Computed values

ZnAl2ZrN4 (Pm) by DFT-r2SCAN => volume 12.0 Å³/atom
Ba3SiS4O (R3m), at 0.5 GPa by PBEsol+SOC => volume 26.7 Å³/atom
zinc indium selenide (R3m) by optB88-vdW => volume 27.6 Å³/atom [experiment: ZnIn2Se4 (I-4): volume = 26.60 Å³/atom (diffraction)]
GaInPAs (Pmm2) by DFT-PBEsol => volume 24.0 Å³/atom
In2AsP (Imma) by DFT-PBEsol => volume 21.4 Å³/atom
Cu3BeTe4 (P-43m) by DFT-r2SCAN => volume 24.3 Å³/atom
In2Al4As5Bi (P3m1), under biaxial strain of -2.25% in the (0001) plane by MACE-MPA-0 (machine-learned potential) => volume 26.0 Å³/atom
Ag2KPCl6 (R3), under biaxial strain of +2% in the (0001) plane by DFT-PBEsol => volume 27.0 Å³/atom